Zr₄GaC₂Bi in P6̄m2, #187 / r²SCAN (remark: metallic, and in good metals electrons carry most of the heat) / Pugh's ductility index (B/G): 1.61 / longitudinal elastic wave velocity (vl): 5.54 km/s / shear sound velocity: 3.23 km/s / Debye sound velocity vD: 3.58 km/s / Debye temperature θD: 408 K / lower limit of lattice thermal conductivity: 0.98 W/mK
Cd₂Ag₂RbCl₇ in I4/mmm, #139 / r²SCAN+rVV10 / Bader volume averaged over Rb sites: 30.2 Å^3 / Bader volume averaged over Ag sites: 18.4 Å^3 / Bader volume averaged over Cd sites: 15.6 Å^3 / Bader volume averaged over Cl sites: 28.8 Å^3
BaGa2TiO6 in C2/c / r²SCAN / distance to the convex hull: 132 meV/atom / cohesive energy (E_coh): 5.56 eV per atom / ρ: 4.47 g/cm³
orthorhombic Bi₂SiO₅ in Cmc2₁, #36 / r²SCAN / bulk elastic modulus: 75 GPa; vs experimental value: Bi2SiO5 (monoclinic ferroelectric, Cc): bulk modulus 69 GPa (300 K, high-pressure synchrotron powder XRD)
ScFrF₄ in Cmcm, #63 / r²SCAN / effective hole mass parallel to a: 4.1 m0 / m*h,∥c: 6.1 m0 / mh* along b: 8.7 m0
Zn₂Sr₂Si₃ in Cmcm, #63 / r²SCAN / mean ε2 over 800–2500 nm (interband only, no Drude term): 17
C₆H₁₂FeN₈O₈ in P1̄, #2 / r²SCAN+rVV10 / shortest O–H bond length: 0.97 Å / shortest C–H bond length: 1.08 Å / shortest C–N bond length: 1.16 Å / shortest O–N bond length: 1.23 Å / shortest Fe–N bond length: 1.88 Å
RhRb₂Br₂F₄ in I4/mmm, #139 / r²SCAN / μ_0M_s: 0.058 T
LiMgHf2Rh4 in R-3m / r²SCAN / mean ε2 over 800–2500 nm (interband only, no Drude term): 48
MoIrO₆ in P2₁/c, #14 / r²SCAN / DOS at EF: 0.15 per eV per atom
Ag₆PtPd₂ in C2/m, #12 / r²SCAN / occupation n_4d per Pd atom: 9.5 / occupied Pd 4d band centre relative to EF: -2.05 eV / occupation n_5d per Pt atom: 9.4 / occupied Pt 5d band centre relative to EF: -2.19 eV / occupation n_4d per Ag atom: 9.9 / occupied Ag 4d band centre relative to EF: -4.49 eV
Bi₄Sr₈H₂O in I4/mmm, #139 / r²SCAN+rVV10 / distance to the convex hull: 3 meV/atom / cohesive energy (E_coh): 3.56 eV per atom / ρ: 5.84 g/cm³ / energy of formation including the spin-orbit interaction: -1.327 eV per atom
Sr2Rh2ZnIn in Ibam / r²SCAN / worst-axis resistivity scaling figure of merit ρ0 × λ: 55.6 ×10⁻¹⁶ Ω m²
Zn₄Ag₈Ca in I4/mmm, #139 / r²SCAN / bulk elastic modulus: 91 GPa
YBaON in Pca2₁, #29 / r²SCAN / Pugh's ductility index (B/G): 3.68 / longitudinal elastic wave velocity (vl): 4.40 km/s / shear sound velocity: 1.97 km/s / Debye sound velocity vD: 2.22 km/s / Debye temperature θD: 239 K / lower limit of lattice thermal conductivity: 0.61 W/mK
ScLa₃P₅ in P6₃/mcm, #193 / r²SCAN / absolute value of the nuclear quadrupole coupling constant of scandium: 0.771 MHz / frequency of the uppermost Sc NQR line: 0.165 MHz